Within DFT (LDA), 2H-SiC (P6_3mc, hexagonal) (+2.4% uniaxial strain along [1-100]) is found to have a cell volume per atom of 10.4 Å³ per atom. When unstrained SiC (P63mc) is measured, the volume is 10.34 Å³/atom (diffraction).

Ti4S2Se5Te (P3m1, trigonal) was studied in r²SCAN+rVV10, where its cell volume per atom equals 22.0 Å³ per atom.

C2SiGe3 (Imm2, orthorhombic) was studied in GFN1-xTB (tight binding), where its cell volume per atom equals 16.1 Å³ per atom.

Within SevenNet-l3i5 (machine-learned potential), CaAl2Te4 (P4/nbm) (+0.5% biaxial strain in the (001) plane) is found to have a cell volume per atom of 32.5 Å³ per atom.

Cu2Al2SeS3 (C2, monoclinic) was studied in B3PW91, where its cell volume per atom equals 19.5 Å³ per atom.

HfNbRh6 (P4/mmm, tetragonal) was studied in PET-OMat-S (machine-learned potential), where its cell volume per atom equals 15.0 Å³ per atom.

Within r²SCAN+SOC, NaAlSe2 (I4/mcm, tetragonal) is found to have a cell volume per atom of 23.1 Å³ per atom. As measured, NaAlSe2 (C2/c) has a volume of 24.88 Å³/atom (diffraction).

Within MACE-MPA-0 (machine-learned potential), SrCa5Te6 (C2/m, monoclinic) is found to have a cell volume per atom of 33.6 Å³ per atom.

Within vdW-DF-cx, MoO2I2 (C2/c, monoclinic) (at 2 GPa) is found to have a cell volume per atom of 23.0 Å³ per atom.

Within BEEF-vdW, RbMgSbI6 (P312, trigonal) (at 8 GPa) is found to have a cell volume per atom of 34.9 Å³ per atom.

Within r²SCAN+SOC, MgTiZnGa (Pmmm, orthorhombic) is found to have a cell volume per atom of 16.0 Å³ per atom.

Within MACE-MPA-0 (machine-learned potential), BaSrTiSe4 (P2_1/m, monoclinic) is found to have a cell volume per atom of 31.7 Å³ per atom.

Within DFT-r2SCAN, W (Im-3m) (+2.25% uniaxial strain along [110]) is found to have a cell volume per atom of 16.1 Å³ per atom. Experimentally, unstrained W (Im-3m) has a volume of 15.85 Å³/atom (diffraction).

LiCaRuGa3 (R3m, rhombohedral) (+0.75% biaxial strain in the (0001) plane) was studied in PET-OMAD-S (machine-learned potential), where its cell volume per atom equals 17.3 Å³ per atom.

Co2PdSn4 (R-3m) (+2.25% biaxial strain in the (0001) plane) was studied in r²SCAN+SOC, where its cell volume per atom equals 19.3 Å³ per atom.

HgPt3Al8 (Pm-3m, cubic) was studied in OFR2, where its cell volume per atom equals 17.7 Å³ per atom.